First-principles data

DFT (LDA) gives monoclinic CdMg5Te6 (C2) (ε_[010] = -1%, uniaxial) a longest Cd–X distance (X = first-shell neighbor) of 2.807 Å and a ⟨ε_⊥⟩ of 0.263 %.
vdW-DF2 gives ScInAlN3 (C2/m) a formation energy of -1.01 eV/atom.
PBE+D4 gives monoclinic AuGaSSe (Cm) ((001) in-plane biaxial strain of +1%) (remark: doubtful) an electronic density of states near the Fermi level (within about 0.2 eV) of 0.138 states/eV per atom.
PET-OMAD-S+D3(BJ) (machine-learned potential) gives trigonal AlB5N5P (P3m1) (remark: without LO-TO splitting) an ω_max(Γ) of 1232 cm^-1.
DFT (r2SCAN) gives cubic lanthanum cobaltite an electronic density of states near the Fermi level (within about 0.2 eV) of 0.830 states/eV per atom and a near-E_F spin polarization of -80.29 %.
PET-OMat-S+D3(BJ) (machine-learned potential) predicts that rhombohedral ordered AlTe0.5Se0.5 (R3m) has a c44 of 8.13 GPa.
DFT-PBEsol gives Bi3TiAl2O9 (P4/mmm) (at 12 GPa) a unit-cell parameter a of 3.757 Å, a unit-cell edge length c of 11.22 Å, a volumetric mass density of 9.149 g/cc, an avg. NN distance r_NN of 2.005 Å, a min. Al–1NN distance of 1.829 Å and a longest Al–X distance (X = first-shell neighbor) of 1.879 Å.
DFT-PBEsol gives tetragonal Ba2TiFeO6 (P4/mmm) (in the Sr2TiFeO6 lattice) an avg. NN distance r_NN of 2.055 Å and a Ba-site bond length averaged over the 12 nearest neighbours of 2.714 Å.
DFT-PBE predicts that tetragonal B2AlN3 (I-4m2) has a volumetric mass density of 3.393 g/cc, an avg. NN distance r_NN of 1.655 Å, a unit-cell parameter a of 2.722 Å, a unit-cell edge length c of 11.97 Å and a B-site bond length averaged over the 4 nearest neighbours of 1.621 Å.
DFT-PBE gives monoclinic CuGaW2O8 (P2) ((100) in-plane biaxial strain of -0.75%) a computed E_g^dir of 0.589 eV.
PET-OMat-S (machine-learned potential) predicts that hexagonal In2AlBC2 (P-6m2) (under 2 GPa pressure) has an average volume per atom of 14.5 Å3/atom.
DFT (LDA) predicts that epsilon-iron monosilicide (P2_13) (remark: doubtful: the gap is so narrow that the bands may be crossed or inverted) has a computed band gap of 0.12 eV. Experiment gives it a band gap of 0.06 eV (electrical transport).
GFN1-xTB (tight binding) predicts that NbW3S2Se6 (Pm) (remark: without LO-TO splitting) has an ω_max(Γ) of 410 cm^-1.
optB88-vdW gives Pt2SSe3 (P1) (remark: doubtful: it relaxed to a cell whose proportions differ from the given one's by over 8%) an average volume per atom of 21.5 Å3/atom.
DFT-PBE gives HfZrTi2O8 (C2/m) (-0.75% uniaxial strain along [001]) an average volume per atom of 11.7 Å3/atom.
PET-MAD-S 1.6 (machine-learned potential) predicts that Ga2AsN3 (R3) (remark: without LO-TO splitting) has an ω_max(Γ) of 653 cm^-1.